crystal, space group, case, functional, remark, result, observed
Ni2AlSi3, C2221, -, DFT-PBEsol, -, formation energy from the elements -0.51 eV/atom, -
HgZn3Se3Te, P3m1, "neutral Se vacancy (site 3 of 3), 32-atom cell, from the pure elements", DFT (LDA), doubtful: it includes the strain energy of another functional's geometry, defect formation enthalpy ΔH_f 4.22 eV, -
Zr2Co, "I4/mcm, tetragonal", "Sc_Zr, site fraction 1/16", DFT-HSE06, -, ΔE_sub 0.03 eV, -
Mn5Fe2Ni3, "Cmmm, orthorhombic", -, DFT-r2SCAN, doubtful: this method may have relaxed the cell to another structure than the given one, electronic density of states near the Fermi level (within about 0.2 eV) 0.326 states/eV per atom; near-E_F spin polarization -10.65 %; G_VRH 83.64 GPa; Young's modulus (Voigt–Reuss–Hill average) 208.9 GPa; maximum site-projected spin moment 3.776 μB, -
Al4PAs2Sb, "I-42m, tetragonal", -, DFT (LDA), -, CBM effective mass 0.22 m0, -
VSe2, "R3m, rhombohedral", -, LDA+SOC, -, net magnetization 0.24 Bohr magnetons per atom, -
Mg4Al2Ta2SeN7, "P1, triclinic", long dopant–dopant distance, DFT-PBEsol, -, binding energy E_b of the defect pair (negative for attraction) -0.767 eV, -
SrFe2P2 (101) surface, "I4/mmm, tetragonal", 10.7 Å thick film, DFT-r2SCAN, doubtful, electronic density of states near the Fermi level (within about 0.2 eV) 0.413 states/eV per atom; near-E_F spin polarization -16.28 %; maximum site-projected spin moment 2.110 μB, -
CoPtGe2, P21/m, -, DFT-r2SCAN, -, length of lattice vector a 5.359 Å; cell length b 3.561 Å; lattice constant c 6.118 Å, -
Ag6ZnGa, P4/mmm, "neutral Zn interstitial, 32-atom cell", r²SCAN+D4, -, electronic density of states near the Fermi level (within about 0.4 eV) 0.267 states/eV per atom, -
Ni3AuC, "Pm-3m, cubic", -, vdW-DF-cx, -, electronic density of states near the Fermi level (within about 0.4 eV) 0.885 states/eV per atom, -
Pb4SnSSe4 (110) surface, "I4/m, tetragonal", 13.5 Å thick film, DFT-r2SCAN, -, surface energy σ 0.29 J m⁻², -
LiInP2O7, "P21, monoclinic", "Na_Li, site fraction 1/6", optB88-vdW, doubtful: it includes the strain energy of another functional's geometry, ΔE_sub 0.30 eV, -
SrPdIn, P-62m, -, PET-MAD-S 1.6 (machine-learned potential), -, volume 24.7 Å^3/atom, -
CuSiO3, "Pmma, orthorhombic", "Li_Si, Li doping level: 25%", LDA+U, "not the ground state; doubtful: the moment doesn't fit the electron count, so bands are partly filled on this k-mesh", theoretical largest eigenvalue gap in the neighborhood of the Fermi level 2.346 eV; theoretical highest occupied to lowest unoccupied eigenvalue gap 0.000 eV, "undoped CuSiO3 (dehydrated dioptase, R-3): band gap = 3.52 eV (powder, 300 K, UV-VIS reflectance)"
Pd3Se2, "Cmcm, orthorhombic", "S_Se (8-fold site), site fraction 1/12", DFT-PBEsol, -, electronic density of states near the Fermi level (within about 0.4 eV) 0.604 states/eV per atom, -
Sr2Au, I4/mcm, "Cu substituting for Au, 1 in 8", DFT-r2SCAN, -, ΔE_sub 1.83 eV, -
SrCaRhGa, -, "thin film exposing the (11-20) face, thickness: approx. 11 Å, indexing: ordered cell, substitution: Sn for outermost Ga", DFT-PBEsol, -, electronic density of states near the Fermi level (within about 0.2 eV) 0.869 states/eV per atom, -
Heusler HfNi2Al, "Fm-3m, cubic", "neutral Al_Ni, 32-atom host supercell, chemical potentials taken from the elemental phases", DFT (LDA), -, defect formation enthalpy ΔH_f 0.97 eV, -
InGa6As6Sb, Cm, "neutral Ga vacancy (site 3 of 6), 42-atom cell, from the pure elements", DFT-HSE06, doubtful: it includes the strain energy of another functional's geometry, defect formation enthalpy ΔH_f 4.18 eV, -
LaPt2ZnSi, "P4/nmm, tetragonal", "neutral C_i, 30-atom host supercell, chemical potentials taken from the elemental phases", PET-OMAD-S (machine-learned potential), -, defect formation enthalpy ΔH_f 1.89 eV, -
Mn6CN2, P-31m, "neutral H interstitial, 27-atom cell", DFT-HSE06, -, electronic density of states near the Fermi level (within about 0.4 eV) 0.336 states/eV per atom; near-E_F spin polarization -28.39 %; net spin magnetic moment per cell 55.16 μB; maximum site-projected spin moment 3.089 μB, -
scheelite-type ScVO4, I41/a, "(001) surface, 13.2 Å film", DFT-r2SCAN, -, surface energy σ 0.70 J m⁻², -
ScCu2Si, Cmcm, "(001) surface, 9.5 Å film", HISS, -, electronic density of states near the Fermi level (within about 0.2 eV) 0.158 states/eV per atom, -
LaCrP2O8, "P-3, trigonal", "neutral Cr_P, 36-atom host supercell", DSH, -, theoretical highest occupied to lowest unoccupied eigenvalue gap 5.144 eV; net spin magnetic moment per cell 10 μB; maximum site-projected spin moment 2.918 μB, -
MnCoFe6Pt2Ni6, "Cm, monoclinic", -, DFT-PBEsol, -, density ρ 10.74 g/cm3; average nearest-neighbor distance ⟨d_NN⟩ 2.483 Å; length of lattice vector a 10.13 Å; cell length b 5.055 Å; lattice constant c 8.786 Å; lattice parameter β (conventional cell) 125.0 deg, -
CoPtNi3 (11-20) surface, "R3m, rhombohedral", 7.7 Å thick film, DFT-PBEsol, -, electronic density of states near the Fermi level (within about 0.2 eV) 1.482 states/eV per atom; near-E_F spin polarization -72.72 %; maximum site-projected spin moment 1.960 μB, -
CsLiMgS2 (100) surface, "I-4m2, tetragonal", 6.2 Å thick film, DFT-r2SCAN, -, CBM depth below vacuum 2.42 eV, -
Pd9CuSn2, "P4/mmm, tetragonal", "Al_Sn, site fraction 1/4", DFT-r2SCAN, -, "length of lattice vector a 3.977 Å; lattice constant c 11.51 Å; ⟨d_NN⟩ (dopant site, 12-fold coordination) 2.766 Å; per-atom volume change ΔV/V_0 -1.596 %", -
NiAl7, "Fm-3m, cubic", "neutral V_Ni, 64-atom host supercell", r²SCAN+rVV10, doubtful, electronic density of states near the Fermi level (within about 0.4 eV) 0.428 states/eV per atom, -
Cu2NiO3 (010) surface, "Pmmn, orthorhombic", 4.7 Å thick film, MACE-MPA-0 (machine-learned potential), not the ground state, surface energy σ 1.13 J m⁻², -
FeCo14Ge, "P4/mmm, tetragonal", "neutral V_Co (site 2 of 5), 32-atom host supercell", DFT-r2SCAN, -, electronic density of states near the Fermi level (within about 0.4 eV) 0.813 states/eV per atom; near-E_F spin polarization -67.12 %; net spin magnetic moment per cell 52.21 μB; maximum site-projected spin moment 2.827 μB, -